Simulation summary

We ran HSE03 on B20 RuGe (P2₁3, No. 198) (remark: doubtful: the step to a band edge, which was taken from another method's bands, may not hold here) and found that its computed band gap is 0.39 eV. Experimentally, it has a band gap of 0.15 eV (B20 cubic, ceramic, electrical resistivity).
We ran GGA-PBE on monoclinic Ta₃Si₂Ge₄ (C2, No. 5) and found that its computed band gap is 0.00 eV.
When rock-salt AlN(1 1 0) surface (film 4.3 angstroms in thickness) is calculated with HSE, the computed band gap is 0.83 eV. When bulk AlN (2H, P63mc) is measured, the band gap is 6.2 eV (300 K).
We ran HSE06@PBE on monoclinic MoWS₃Se (Cm, No. 8) and found that its computed band gap is 1.45 eV.
When the (11-20) surface of PbSi3C4 (P3m1) (8.1 Å film) is calculated with GGA-PBEsol (remark: doubtful: the gap is so narrow that the bands may be crossed or inverted), the computed band gap is 0.14 eV.
We ran optB88-vdW on TaP (I41md) and found that its computed band gap is 0.00 eV. Experiment gives TaP (I41md) a band gap of 0 eV (metallic, no gap).
We ran PBE+D4 on an atomically thin sheet of rhombohedral ordered InTe₀.₅Se₀.₅ (R3m, No. 160) (1L) and found that its computed band gap is 1.18 eV.
When monoclinic Mg₅PbTeSSe₄ (Cm, No. 8) is calculated with PBE+D3, the computed band gap is 1.54 eV.
When rhombohedral InZnScO₄(11-20) surface (R3m, No. 160) (film 8.5 angstroms in thickness) is calculated with HSE, the computed band gap is 3.44 eV.
When tetragonal NbTaTi₂Sr₄O₁₂ (I4/mmm, No. 139) is calculated with GGA-PBEsol, the computed band gap is 0.00 eV.
When a sheet of Mg2SiSe6S (R3) (2 layers) is calculated with PBE+D3(BJ) (remark: doubtful: the gap is so narrow that the bands may be crossed or inverted), the computed band gap is 0.09 eV.
When monoclinic Zn₄ScNaN₄(1 0 0) surface (P2/m, No. 10) (film 11.5 angstroms in thickness) is calculated with PBE0, the computed band gap is 2.50 eV.
We ran PBE0 on rhombohedral ordered InP₀.₆Sb₀.₄ (R3m, No. 160) and found that its computed band gap is 0.38 eV.
We ran HSE on triclinic HgCd₅SeTe₅ (P1, No. 1) and found that its computed band gap is 1.15 eV.
When β-Sn₃N₄(0001) surface (P6₃/m, No. 176) (film 6.9 angstroms in thickness) is calculated with HSEsol, the computed band gap is 1.16 eV. Measurements on bulk Sn3N4 (γ, spinel, Fd-3m) find a band gap of 1.55 eV.
When the (11-20) surface of w-BN (P63mc) (7.7 Å film) is calculated with HSE06@PBE, the computed band gap is 5.46 eV. Experiment gives bulk BN (hexagonal, P63/mmc) a band gap of 5.96 eV (indirect).
When orthorhombic Li₄GeS₃O (Cmc2₁, No. 36) is calculated with GGA-PBE, the computed band gap is 1.85 eV.
When monoclinic GaAlIn₄N₆ (Cm, No. 8) is calculated with HSE06@PBE, the computed band gap is 1.30 eV.
We ran HSE06@PBE on an atomically thin sheet of monoclinic BiCdO₂Cl (P2₁/m, No. 11) (2L) and found that its computed band gap is 4.07 eV.
We ran GGA-PBEsol on orthorhombic NiSi(0 1 0) surface (Pmmn, No. 59) (film 13.1 angstroms in thickness) and found that its computed band gap is 0.00 eV. Experimentally, bulk NiSi (Pnma) has a band gap of 0 eV (a metal, no gap).
When trigonal B₄N₂PAs(11-20) surface (P3m1, No. 156) (film 4.4 angstroms in thickness) is calculated with r²SCAN, the computed band gap is 0.00 eV.
When orthorhombic ordered Sn₀.₅Si₀.₅O₂(0 1 0) surface (Cmmm, No. 65) (film 12.9 angstroms in thickness) is calculated with HSE06@PBE, the computed band gap is 3.25 eV.
We ran HSE on SbBr3 (C2/m) and found that its computed band gap is 2.85 eV.
We ran r²SCAN on orthorhombic Cu₂SrO₃ (Pmmn, No. 59) and found that its computed band gap is 0.00 eV.